We ran DFT (r2SCAN) on Y2AgSe (Cmcm) and found that its interband ε2 (3 eV) is 5.2 and its interband ε2 (5 eV) is 6.5. When rutile-type NiF2 is calculated with r²SCAN+U, the bulk over shear modulus is 2.88, the longitudinal sound speed is 6.17 km/s, the transverse sound speed is 3.01 km/s, the mean sound speed is 3.38 km/s, the Debye temperature is 450 K and the minimum lattice thermal conductivity is 1.4 W/(m K). In the lab, it shows a longitudinal speed of sound of 6.147 km/s (rutile, 300 K, isotropic Hill average from single-crystal elastic constants, ultrasonic pulse), a transverse speed of sound of 3.088 km/s (rutile, 300 K, isotropic Hill average from single-crystal elastic constants, ultrasonic pulse) and a Debye temperature of 459 K (single crystal, from elastic constants). We ran DFT (r2SCAN) on Sr4Cu2Fe3O8Se2 (I4/mmm) and found that its magnetisation is 0.019 T and its spin polarisation at Fermi level is -9 %. We ran DFT (r2SCAN) on recoil-free γ-ray resonance absorption by antimony-121 in ilmenite NaSbO3 (R-3) and found that its isomer shift against InSb (Sb) is 7.83 mm/s, its quadrupole coupling (Sb) is -1.48 mm/s, its field gradient Vzz (Sb) is 3.37 ×10²¹ V/m² and its field gradient's asymmetry (Sb) is 0.00. We ran DFT (r2SCAN) on Hf2AuAl2 (P4/mbm) and found that its electrons per atom (filled shells, Hf 5d) is 3.1, its band centre from the Fermi level (filled shells, Hf 5d) is -2.18 eV, its electrons per atom (filled shells, Au 5d) is 9.5, its band centre from the Fermi level (filled shells, Au 5d) is -5.77 eV, its electrons per atom (filled shells, Al 3p) is 2.4 and its band centre from the Fermi level (filled shells, Al 3p) is -3.42 eV. When Pd6CuAl2 (P42/mnm) is calculated with DFT (r2SCAN), the mean interband ε2 from 800 to 2500 nm is 33. When La2MgH8 (Immm) is calculated with r²SCAN shifted to the HSE06 gap, the refractive index at long wavelengths is 2.40, the electronic permittivity is 5.76, the refractive index at 589 nm is 2.57, the birefringence at long wavelengths is 0.145, the birefringence at 589 nm is 0.226 and the onset of direct absorption at 1 per μm is 3.21 eV. When C28H29NO5 (P1) is calculated with r²SCAN+rVV10, the nearest neighbours (C–H) is 1.08 Å, the nearest neighbours (C–O) is 1.22 Å, the nearest neighbours (C–C) is 1.33 Å and the nearest neighbours (C–N) is 1.38 Å. We ran r²SCAN+rVV10 on BiBr3 (C2/m) and found that its electron mass within layers is 0.52 m_e, its electron density of states mass is 0.91 m_e, its effective density of conduction states at 300 K is 2.2e+19 per cm³, its distance to the next conduction band is 0.59 eV, its hole mass is 2.0 m_e and its hole mass within layers is 2.4 m_e. We ran r²SCAN+rVV10 on NaSr2BiO (P4/mmm) and found that its field gradient Vzz (Na) is -2.21 ×10²¹ V/m², its field gradient's asymmetry (Na) is 0.00, its quadrupole coupling size (Na) is 5.55 MHz, its highest NQR line (Na) is 2.78 MHz, its field gradient Vzz (Sr) is -10.4 ×10²¹ V/m² and its field gradient's asymmetry (Sr) is 0.14. We ran r²SCAN+U+rVV10 on KCoI3 (P63/mmc) and found that its formation energy is -0.78 eV per atom. We ran DFT (r2SCAN) on Rh2AuSn4 (R-3m) and found that its electrons per atom (filled shells, Sn 5p) is 2.5 and its band centre from the Fermi level (filled shells, Sn 5p) is -3.49 eV.